Computed values

| Formula | Symmetry | System | Theory | Remark | Result | experiment |
|---|---|---|---|---|---|---|
| rhombohedral NiS | - | - | rVV10 | - | spin moment per Ni atom 0.00 μ_B | NiS (NiAs type, P63/mmc): ordered moment = 1.7 μB (for Ni, low-temperature phase, approximate) |
| monoclinic NaNiO<sub>2</sub> | - | - | HSE06 | - | spin moment per Ni atom 0.88 μ_B | ordered moment = 1 μB (monoclinic Jahn-Teller distorted layered structure, powder, for Ni, neutron diffraction) |
| rutile NiF<sub>2</sub> | - | - | r2SCAN-L | - | spin moment per Ni atom 1.67 μ_B | ordered moment = 2 μB (rutile, for Ni) |
| Ni<sub>3</sub>TeO<sub>6</sub> | R3, no. 146 | - | r²SCAN | - | spin moment per Ni atom 1.64 μ_B | ordered moment = 1.93 μB (for Ni, taken as equal on the three Ni sites, at 1.5 K, by neutron diffraction, on a powder) |
| trirutile NiTa<sub>2</sub>O<sub>6</sub> | - | - | r2SCAN+D4 | - | spin moment per Ni atom 1.65 μ_B | ordered moment = 1.6 μB (for Ni, 1.5 K, neutron powder diffraction) |
| L21 Ni<sub>2</sub>HfAl | - | - | revTPSS | - | spin moment per Ni atom 0.00 μ_B | - |
| spinel Ni<sub>3</sub>S<sub>4</sub> | - | - | r2SCAN+D4 | - | spin moment per Ni atom 0.37 μ_B | - |
| Ba<sub>3</sub>NiTa<sub>2</sub>O<sub>9</sub> | P-3m1, no. 164 | - | PBEsol | - | spin moment per Ni atom 1.58 μ_B | - |
| β′-Ni<sub>2</sub>TiAl | - | - | PBE0 | - | spin moment per Ni atom 0.23 μ_B | - |
| Li3NiCoMnO6 | C2 | - | PBEsol | - | spin moment per Ni atom 1.45 μ_B; spin moment per Mn atom 2.37 μ_B | - |
| Ni<sub>3</sub>P | I-4, no. 82 | - | r2SCANh | - | spin moment per Ni atom 0.00 μ_B | - |
| Nd3Ni13B2 | P6/mmm | - | optB88-vdW | 4f moments left out | spin moment per Ni atom 0.24 μ_B | - |
| Ni<sub>2</sub>SiO<sub>4</sub> | Fd-3m, no. 227 | - | HSEsol | - | spin moment per Ni atom 1.70 μ_B | Ni2SiO4 (Pnma): ordered moment = 2.03 μB (for Ni, 2 K, neutron powder diffraction) |
| CdCl2-type NiI<sub>2</sub> | - | - | LDA | - | spin moment per Ni atom 0.91 μ_B | ordered moment = 1.6 μB (for Ni, at 4.2 K) |
| NiPS<sub>3</sub> | C2/m, no. 12 | - | RPBE | it relaxed far from the starting structure | spin moment per Ni atom 1.22 μ_B | ordered moment = 1.05 μB (monoclinic layered honeycomb, for Ni, quoted from earlier experiment) |
| Ni2MnGa | Fm-3m | - | revPBE+D3 | - | spin moment per Ni atom 0.38 μ_B; spin moment per Mn atom 3.25 μ_B | ordered moment = 0.24 μB (L2_1, for Ni, extrapolated to 0 K, polarised neutron scattering), ordered moment = 3.86 μB (L2_1, for Mn) |
| Ni<sub>2</sub>Mo<sub>3</sub>O<sub>8</sub> | P6<sub>3</sub>mc, no. 186 | structure optimized with r2SCAN+U | r2SCAN with its own U and V | - | spin moment per Ni atom 1.76 μ_B | ordered moment = 1.47 μB (hexagonal, polar honeycomb M2Mo3O8 type, single crystal, for Ni, 2 K, single-crystal neutron diffraction) |
| ilmenite NiTiO<sub>3</sub> | - | - | rev-vdW-DF2 | - | spin moment per Ni atom 1.47 μ_B | ordered moment = 2.25 μB (ilmenite, for Ni) |
| L21 Ni<sub>2</sub>MnIn | - | - | r²SCAN | - | spin moment per Ni atom 0.53 μ_B; spin moment per Mn atom 3.85 μ_B | ordered moment = 0.2 μB (for Ni, 50 K, neutron powder diffraction), ordered moment = 3.7 μB (for Mn, 15 K, XMCD) |
| NiNb<sub>2</sub>O<sub>6</sub> | Pbcn, no. 60 | structure optimized with r2SCAN+U | r2SCAN with its own U and V | - | spin moment per Ni atom 1.77 μ_B | - |
| TaNi<sub>3</sub> | P2<sub>1</sub>/m, no. 11 | - | revTPSS | - | spin moment per Ni atom 0.00 μ_B | - |